Computed values

## SnZrCl6 (R-3), +1.6% uniaxial strain along [0001]
SOGGA results
lowest optical-branch frequency at the BZ center (negative for an imaginary mode): 52.02 cm-1

## ordered YSc0.5In0.5N2 (Pmmm)
DFT-PBEsol results
enthalpy of formation: -1.33 eV/atom

## ZrTa2Nb2 (C2/m)
DFT-r2SCAN results
lowest optical-branch frequency at the BZ center (negative for an imaginary mode): 65.84 cm-1

## Al2Ca3Te6 (R3)
DFT (LDA) results
V/N: 35.1 Å3/atom

## IrSrRbH6 (F-43m)
SevenNet-l3i5 (machine-learned potential) results
remark: without LO-TO splitting
highest optical phonon frequency at Γ: 2009 cm-1

## NiFeMn2 (Pmm2), P = 6 GPa
MACE-MPA-0 (machine-learned potential) results
V/N: 10.6 Å3/atom

## ordered Ge0.5Si0.5O2 (Cmmm), P = 8 GPa
WC results
calculated minimum vertical band gap: 3.250 eV

## Be3CdS3Se (Pmm2), under uniaxial strain of +1.5% in the [100] direction
TM results
V/N: 17.3 Å3/atom

## Hf2Nb2CN3 (P4/mmm)
DFT-PBEsol results
density of electronic states g(E) within roughly 0.2 eV on either side of the Fermi level: 0.404 states/eV per atom
isotropic shear modulus μ (Hill approximation): 175.2 GPa
E_Hill: 440.4 GPa
elastic stiffness constant C11: 695.5 GPa
elastic stiffness constant C12: 103.3 GPa
elastic stiffness constant C13: 121.7 GPa

## Th3S3H3IBr2 (Cm)
rVV10 results
V/N: 24.2 Å3/atom

## Ni2Co3Pd (P-6m2), -1.5% biaxial strain in the (11-20) plane
DFT-r2SCAN results
density of electronic states g(E) within roughly 0.2 eV on either side of the Fermi level: 0.911 states/eV per atom
spin polarization ratio near the Fermi energy: -69.55 %
highest spin magnetic moment among all atomic sites: 2.034 Bohr magnetons
ΔE vs. the undeformed cell: 4.949 meV atom⁻¹
half-trace of the in-plane stress tensor (compression negative): -4.629 GPa

## AuFe4Ti (F-43m)
DFT-PBEsol results
remark: doubtful; without LO-TO splitting
highest optical phonon frequency at Γ: 368 cm-1

## FeSi-type ReSi
DFT-PBEsol results
lowest optical-branch frequency at the BZ center (negative for an imaginary mode): 129.7 cm-1

## CuPdLa2 (P4/mmm)
DFT-PBEsol results
remark: without LO-TO splitting
highest optical phonon frequency at Γ: 112 cm-1

## Al3Rh2Mn (P4/mmm), +1.5% biaxial strain parallel to (001)
SevenNet-0 (machine-learned potential) results
lowest optical-branch frequency at the BZ center (negative for an imaginary mode): 102.4 cm-1

## Al5C3N (P63mc), -3% biaxial strain parallel to (10-10)
GW (G0W0@PBEsol) results
calculated E_gap: 1.22 eV
measured: unstrained Al5C3N (alloy, P63/mmc): band gap = 2.2 eV

## Zr2CaTeO8 (Cmmm)
DFT-PBEsol results
bulk modulus: 176 GPa

## MgY2SnN4 (I-42m)
DFT-PBEsol results
hole conductivity effective mass (directional harmonic mean): 1.715 m_e
isotropic shear modulus μ (Hill approximation): 33.24 GPa
E_Hill: 90.94 GPa
elastic stiffness constant C11: 145.3 GPa
elastic stiffness constant C12: 100.5 GPa

## Zn7Se4S2Te (Cm)
DFT-PBEsol results
electron band mass: 0.11 m_e

## La2Sr (I4/mmm)
PET-OMat-S (machine-learned potential) results
elastic stiffness constant C44: 14.33 GPa
Hill-averaged Poisson ratio: 0.277
polycrystalline longitudinal sound velocity: 2.596 km/s
transverse wave speed cT in a polycrystalline solid: 1.441 km/s
θD from the mean sound velocity: 137.4 K

## ordered Sn0.5Ge1.5SiN4 (R3m)
DFT-PBEsol results
static relative permittivity: 16.5

## BiAgCs2Br6 (Fm-3m)
HSE03 results
calculated minimum vertical band gap: 3.061 eV
measured: BiAgCs2Br6 (Fm-3m): smallest direct gap = 2.5 eV (film, optical absorption)

## ScGeTe3 (P-31m)
PET-OMat-S+D3(BJ) (machine-learned potential) results
lowest optical-branch frequency at the BZ center (negative for an imaginary mode): 51.29 cm-1

## SrAs2O6 (C2/m), lattice parameters set to SrV2O6 values
DFT-r2SCAN results
mean nearest-neighbor separation: 1.853 Å
mean distance between the arsenic site and the 5 closest atoms: 1.843 Å

## Mo2MgSe4 (Fd-3m)
PBEsol+DMFT results
remark: not the ground state
largest screened d-shell local moment in the paramagnetic phase: 2.837 Bohr magnetons
instantaneous d-shell moment (maximum over sites): 3.078 Bohr magnetons

## GaAl2P3 (Imm2)
SCAN+rVV10 results
V/N: 20.3 Å3/atom

## Al3CoRh2Ti3 (P-62m)
DFT-HSE06 results
density of electronic states g(E) within roughly 0.2 eV on either side of the Fermi level: 0.380 states/eV per atom
spin polarization ratio near the Fermi energy: 19.86 %
highest spin magnetic moment among all atomic sites: 1.181 Bohr magnetons

## ordered Mg0.25Hg0.5Zn0.25Se (R3m), under uniaxial strain of +1.6% in the [0001] direction
HISS+SOC results
calculated minimum vertical band gap: 1.139 eV
ΔE vs. the undeformed cell: 1.572 meV atom⁻¹
σ (uniaxial, tension positive): 1.208 GPa

## Ag4AuZr (P6/mmm)
DFT-r2SCAN results
lowest optical-branch frequency at the BZ center (negative for an imaginary mode): -34.33 cm-1

## AlGaCu (F-43m)
DFT-PBEsol results
elastic stiffness constant C44: 58.70 GPa
ħω_p (directional average): 8.303 eV
ρ0λ averaged over transport directions: 9.039 10⁻¹⁶ Ω m²
Hill-averaged Poisson ratio: 0.296
polycrystalline longitudinal sound velocity: 5.360 km/s
transverse wave speed cT in a polycrystalline solid: 2.885 km/s

## AlZnCuAg (P4mm)
DFT-PBEsol results
lowest optical-branch frequency at the BZ center (negative for an imaginary mode): 103.4 cm-1

## WP2 (Cmc21), +2% biaxial strain in the (100) plane, other dimensions held
DFT-r2SCAN results
mean nearest-neighbor separation: 2.296 Å
min. P–1NN distance: 2.190 Å
maximum first-shell P–neighbour separation r_max: 2.190 Å